First-principles data

According to sX-LDA, CsHI2 (space group I4/mcm) has a calculated smallest valence-to-conduction band gap at the same k-point of 4.344 eV and a hole conductivity effective mass (directional harmonic mean) of 0.781 mₑ.
At the HSE06 level, AuGeAs (space group C2) shows a calculated energy gap of 0.48 eV.
At the GLLB-SC level, ordered Ga2GeTe0.5Se0.5 (space group I-4) shows an effective mass of electrons of 0.03 mₑ.
According to PBEsol, vanadium aluminum carbide MAX phase (space group P6_3/mmc) (biaxial ε_∥ = -1%, (10-10) plane) has a resistivity ρ at 300 K of 15.3 μΩ·cm. Measurements on unstrained V2AlC (P63/mmc) find a resistivity of 25 μΩ cm (300 K).
At the LDA level, intermetallic TiTa2W (space group Immm) shows a calculated energy gap of 0.00 eV.
According to BEEF-vdW, In7P2As2Sb3 (space group R3m) (+1.2% uniaxial strain along [0001]) has a calculated energy gap of 0.00 eV.
According to r2SCAN, intermetallic CaPtAuIn (space group R3m) (keeping the SrPtAuIn lattice) has a resistivity ρ at 300 K of 28.8 μΩ·cm.
According to PBEsol, ZnAlPSe (space group R3m) (remark: without LO-TO splitting) has a highest-frequency Γ mode without LO–TO splitting of 434 cm⁻¹.
At the LDA level, the cadmium zinc sulfide CdZn2S3 (space group I-4m2) (biaxial ε_∥ = +0.75%, (001) plane) shows a hole conductivity effective mass (directional harmonic mean) of 0.317 mₑ, an E(ε) − E(0) of 0.569 meV atom⁻¹ and an average in-plane stress (tensile positive) of 0.591 GPa.
At the PBEsol level, MgSnF6 (space group Fm-3m) shows an effective mass of electrons of 0.61 mₑ.
According to TPSS, intermetallic LaZnIn2 (space group P4/mmm) has a DOS within ~0.2 eV of E_F of 0.436 states/eV per atom and a Fermi velocity averaged over the Fermi surface of 6.575 10⁵ m/s.
According to PBEsol, Sb2Te5 (space group Fdd2) (remark: without LO-TO splitting) has a highest-frequency Γ mode without LO–TO splitting of 177 cm⁻¹.